Computed values

Q: What does PBEsol give for ordered In0.75Al0.25P0.5Sb0.5 [No. 6]?
A: The E_f is -0.14 eV atom⁻¹.

Task: estimate the vdW-DF2 result for intermetallic CoAu7 [No. 139] (remark: not the ground state).
Answer: density of states within about 0.2 eV of the Fermi energy 0.567 states/eV per atom, spin polarization near the Fermi level -49.39 % and highest spin moment of any atom 1.619 Bohr magnetons

Q: What does rSCAN give for Be3N2 (beryllium nitride) [No. 194] (-1.5% biaxial strain in the (0001) plane)?
A: The harmonic average of the effective mass of holes over crystal directions is 0.792 mₑ, the energy difference ΔE with respect to the unstrained lattice is 6.271 meV per atom and the direction-averaged in-plane stress σip (positive for tension) is -9.791 GPa.

Q: What does PET-OMat-S (machine-learned potential) give for intermetallic Ni2Co7 [No. 71]?
A: The lowest zone-center optical phonon frequency (negative if imaginary) is 70.20 1/cm.

Q: What does r²SCAN give for In3Al4As4P3 [R3m]?
A: The harmonic average of the effective mass of holes over crystal directions is 0.262 mₑ.

Task: estimate the PBEsol result for intermetallic ZrAgAl [No. 74].
Answer: V/N 17.8 Å³/atom

Task: estimate the r²SCAN result for Sc8TeO3 [No. 107].
Answer: D_calc 3.828 g/cc, average nearest-neighbor distance 2.449 Å, length of lattice vector a 4.437 Å, cell parameter along the c axis 23.58 Å and mean distance d_avg of the 6 nearest atoms from the O site 2.296 Å

Q: What does PBEsol+D3(BJ) give for NaH (sodium hydride) [No. 225]?
A: The VRH shear modulus G is 23.83 GPa, the Young's modulus E in the Hill approximation is 55.58 GPa, the C11 is 59.86 GPa, the C12 is 11.70 GPa and the C44 is 23.66 GPa.

Q: What does TM give for WReTe4 (tungsten rhenium telluride) [No. 59]?
A: The density of states within about 0.4 eV of the Fermi energy is 0.351 states/eV per atom.

Q: What does r²SCAN give for ZnBe2S2Se [No. 21]?
A: The V/N is 15.7 Å³/atom.

Q: What does r²SCAN give for Hf10Al6N (hafnium aluminum nitride) [No. 162]?
A: The E_f is -0.57 eV atom⁻¹.

Q: What does HSE12 give for MgSb2O6 [P-31m]?
A: The calculated band-gap energy is 4.78 eV.
In experiments on MgSb2O6 (P42/mnm), the optical gap is 4.05 eV (the middle of three measurements from 3.86 to 4.3 eV, at an unstated temperature).

Task: estimate the r2SCAN+D3(BJ) result for C9H5N [No. 2].
Answer: V/N 10.8 Å³/atom
In experiments on C9H5N (P-1), the volume is 11.28 Å³/atom (120 K, diffraction).

Q: What does r²SCAN give for MgHf4InC2 [P-6m2]?
A: The E_f is -0.72 eV atom⁻¹.

Task: estimate the LAK result for intermetallic TiCoNi2 [No. 123] (remark: doubtful).
Answer: density of states within about 0.2 eV of the Fermi energy 0.385 states/eV per atom, Fermi-surface average of vF 2.197 10⁵ m/s, spin polarization near the Fermi level -84.27 % and highest spin moment of any atom 1.183 Bohr magnetons

Q: What does mBEEF give for D0a TaNi3 (+2% uniaxial strain along [100])?
A: The calculated band-gap energy is 0.00 eV.